Q: What does DFT (LDA) give for rutile MgF2 [P42/mnm] (started as Pnnm)?
A: The energy relative to the rutile structure is 0.000 meV/atom.

Task: estimate the DFT-r2SCAN result for MoAl [Cmmm] (+3% uniaxial strain along [100]) (remark: without LO-TO splitting).
Answer: highest zone-center phonon frequency 361 cm-1

Q: What does revTPSS give for HfWO5 [Pmc21] (remark: doubtful: it includes the strain energy of another functional's geometry)?
A: The formation energy is -2.4 eV/atom.

Q: What does PBE+D3(BJ) give for W4S7Se [P3m1] (+2.4% biaxial strain in the (0001) plane)?
A: The calculated smallest direct gap is 1.041 eV.

Task: estimate the DFT-PBE result for Mg4GeSiO8 [P3m1].
Answer: static dielectric constant 9

Q: What does DFT-PBE give for CsLuTi2O6 [P4/mmm] (on the lattice of CsNdTi2O6)?
A: The mean distance to the nearest neighbour is 2.125 Å and the mean distance from the Lu site to its 12 nearest neighbours is 2.658 Å.

Q: What does optB88-vdW give for Pt5S4 [P21/c]?
A: The density of states within about 0.4 eV of the Fermi level is 0.315 states/eV per atom.

Task: estimate the DFT-PBE result for Li2PdP2O7 [Imma] (+2.25% uniaxial strain along [100]).
Answer: longest distance from Li to its first shell of neighbours 2.047 Å and mean transverse strain -0.779 %

Task: estimate the MACE-MPA-0 (machine-learned potential) result for Cs2AuAsI6 [P4/mmm].
Answer: bulk modulus 16 GPa

Q: What does DFT-PBE give for RuGe [F-43m]?
A: The calculated band gap is 0.3 eV.
When RuGe (B20 cubic, P213) is measured, the band gap is 0.15 eV (ceramic, electrical resistivity).

Task: estimate the DFT-r2SCAN result for ordered TiGe0.5Si1.5 [C222] (+1.5% uniaxial strain along [001], other dimensions held).
Answer: energy relative to the unstrained cell 3.715 meV/atom and uniaxial stress, positive in tension 5.640 GPa

Q: What does r2SCAN+D3(BJ)-ATM give for KNbO3 [P4mm] (-2.25% uniaxial strain along [110]) (remark: doubtful)?
A: The hole mass (harmonic mean over directions) is 1.478 m_e.

Q: What does DFT-HSE06 give for rock-salt PbTe [Fm-3m]?
A: The calculated band gap is 1.1 eV.
In experiments on it, the band gap is 0.19 eV (rock salt, 4 K, earlier experiment).

Q: What does HSE06@PBE give for 10H-SiC [P3m1]?
A: The calculated smallest direct gap is 4.170 eV.
In experiments on SiC (3C, F-43m), the smallest direct gap is 6.0 eV (298 K).

Q: What does PBE0@PBE give for a sheet of Sb2SeTe2?
A: The calculated smallest direct gap is 1.770 eV.

Task: estimate the DFT-PBE result for Fe2CoNi [Imm2].
Answer: calculated band gap 0.0 eV

Q: What does DFT-PBE give for Sn2ZrNbO6 [R3m] (on the lattice of Sn2ZrTiO6)?
A: The calculated band gap is 0.0 eV.

Task: estimate the PET-OMat-S (machine-learned potential) result for ordered Si1.5Ge0.5C [I-4m2].
Answer: formation energy 0.2 eV/atom

Q: What does MACE-MPA-0 (machine-learned potential) give for Cs3Bi2 [C2/c] (-0.5% uniaxial strain along [100])?
A: The energy relative to the unstrained cell is 0.055 meV/atom and the uniaxial stress, positive in tension is -0.067 GPa.

Q: What does PET-MAD-S 1.6 (machine-learned potential) give for Ba2CuSe3 [P-6] (at 3 GPa)?
A: The volume is 35 Å³/atom.

Q: What does HSE06@PBE give for ordered AlSe0.5S0.5 [Pmn21] (-1.6% uniaxial strain along [100])?
A: The calculated smallest direct gap is 2.520 eV.

Q: What does DFT-PBE give for Sb2Se [I41/amd]?
A: The calculated band gap is 0.0 eV.

Task: estimate the DFT (LDA) result for Sc2BiAlO6 [R3].
Answer: calculated band gap 2.5 eV

Q: What does DFT-PBE give for Sc2Fe7P4 [Pmn21]?
A: The volume is 13 Å³/atom.